{"compound": "tetragonal Zr2CuAs4 (zirconium copper arsenide)", "space_group": "P-4m2", "method": "HISS", "volume [Å³/atom]": 18.3}
{"compound": "tetragonal KAgC2 (potassium silver carbide)", "space_group": "P4/mmm", "method": "optB86b-vdW", "volume [Å³/atom]": 23.5}
{"compound": "1T-TaTe2", "space_group": "P-3m1", "method": "SCAN+rVV10", "volume [Å³/atom]": 27.0, "observed": "TaTe2 (C2/m): volume = 26.32 Å³/atom (diffraction)"}
{"compound": "W2Si", "space_group": "I4/mcm", "method": "HSE", "volume [Å³/atom]": 14.3}
{"compound": "SrRuO4F", "space_group": "C2/m", "method": "SevenNet-l3i5 (machine-learned potential)", "volume [Å³/atom]": 20.7}
{"compound": "rhombohedral Mg3InGe8 (magnesium indium germanide)", "space_group": "R-3m", "method": "GGA-PBEsol", "volume [Å³/atom]": 21.4}
{"compound": "rhombohedral Ca-Ag-Pt compound Ca2AgPt3", "space_group": "R-3m", "method": "HSE", "volume [Å³/atom]": 19.4}
{"compound": "Ge5C", "space_group": "P3m1", "method": "PET-OMat-S (machine-learned potential)", "volume [Å³/atom]": 19.9}
{"compound": "tetragonal Ba-Mg-Zn-Ga compound BaMgZnGa2", "space_group": "I-4m2", "system": "+2% uniaxial strain parallel to [110]", "method": "MACE-MPA-0 (machine-learned potential)", "volume [Å³/atom]": 24.7}
{"compound": "tetragonal Hf-Rh-Cu compound Hf3Rh2Cu", "space_group": "P4/mmm", "method": "SevenNet-l3i5 (machine-learned potential)", "remark": "doubtful: it relaxed to a cell whose proportions differ from the given one's by over 8%", "volume [Å³/atom]": 17.3}
{"compound": "Ga2NAs", "space_group": "P3m1", "system": "+1% biaxial strain in the (0001) plane", "method": "PET-MAD-S 1.6 (machine-learned potential)", "volume [Å³/atom]": 16.9}
{"compound": "orthorhombic FrPdS2 (francium palladium sulfide)", "space_group": "Cmcm", "method": "HISS", "volume [Å³/atom]": 37.6}
{"compound": "cubic Nb-Pt-Al compound Nb6PtAl", "space_group": "Pm-3", "method": "r²SCAN", "volume [Å³/atom]": 17.3}
{"compound": "trigonal CdZn2S2Te", "space_group": "P3m1", "method": "r²SCAN", "volume [Å³/atom]": 24.4}
{"compound": "cubic BaSrYAsO6", "space_group": "F-43m", "method": "MACE-MPA-0 (machine-learned potential)", "volume [Å³/atom]": 13.9}
{"compound": "monoclinic MgAgGaS3 (magnesium silver gallium sulfide)", "space_group": "Cm", "method": "GGA-PBEsol", "volume [Å³/atom]": 21.5}
{"compound": "cubic PtGaGe (platinum gallium germanide)", "space_group": "F-43m", "method": "PET-OMAD-S (machine-learned potential)", "volume [Å³/atom]": 17.5}
{"compound": "orthorhombic V-W-Os compound V4WOs", "space_group": "Cmmm", "method": "BEEF-vdW", "volume [Å³/atom]": 13.9}
{"compound": "monoclinic Ga2Al2Bi3Sb (gallium aluminum bismuth antimonide)", "space_group": "C2", "method": "GGA-PBEsol", "volume [Å³/atom]": 31.1}
{"compound": "tetragonal W-Mo-Al compound WMo5Al2", "space_group": "P-4m2", "method": "SevenNet-0 (machine-learned potential)", "volume [Å³/atom]": 15.4}
{"compound": "trigonal TaTi2SiC4", "space_group": "P3m1", "system": "external pressure of 4.5 GPa", "method": "PET-OMat-S (machine-learned potential)", "volume [Å³/atom]": 12.5}
{"compound": "ilmenite-type MgGeO3", "space_group": "R-3", "system": "+3% biaxial strain in the (10-10) plane", "method": "OFR2", "volume [Å³/atom]": 10.1, "observed": "unstrained MgGeO3 (R-3): volume = 9.67 Å³/atom (diffraction)"}
{"compound": "PtCoO2 delafossite", "method": "rev-vdW-DF2", "volume [Å³/atom]": 10.4}
{"compound": "rhombohedral RbBiSe2 (rubidium bismuth selenide)", "space_group": "R-3m", "method": "GGA-PBEsol", "volume [Å³/atom]": 31.2}
{"compound": "tetragonal BaPtZn2Si (barium platinum zinc silicide)", "space_group": "I4mm", "method": "PET-OMat-S (machine-learned potential)", "volume [Å³/atom]": 21.2}
{"compound": "B2NP", "space_group": "R3m", "system": "+0.75% biaxial strain in the (0001) plane", "method": "GGA-PBEsol", "volume [Å³/atom]": 8.8}
{"compound": "monoclinic Ba2CdB2O6", "space_group": "C2/m", "method": "SevenNet-0 (machine-learned potential)", "volume [Å³/atom]": 14.3}
{"compound": "tetragonal MgLaGe2 (magnesium lanthanum germanide)", "space_group": "P4/mmm", "method": "rev-vdW-DF2", "volume [Å³/atom]": 22.8}
{"compound": "Cs2HgSiSe4", "space_group": "I-4", "method": "GGA-PBEsol", "volume [Å³/atom]": 32.7}
{"compound": "tetragonal Cr-Fe-Rh compound CrFe2Rh", "space_group": "I4/mmm", "method": "GGA-PBEsol", "remark": "doubtful", "volume [Å³/atom]": 11.8}
{"compound": "InSbSe3", "space_group": "Cmc21", "system": "+1.5% uniaxial strain along [100]", "method": "r2SCAN+D3(BJ)", "volume [Å³/atom]": 26.7}
{"compound": "VSTe", "space_group": "P3m1", "method": "rVV10", "volume [Å³/atom]": 22.9}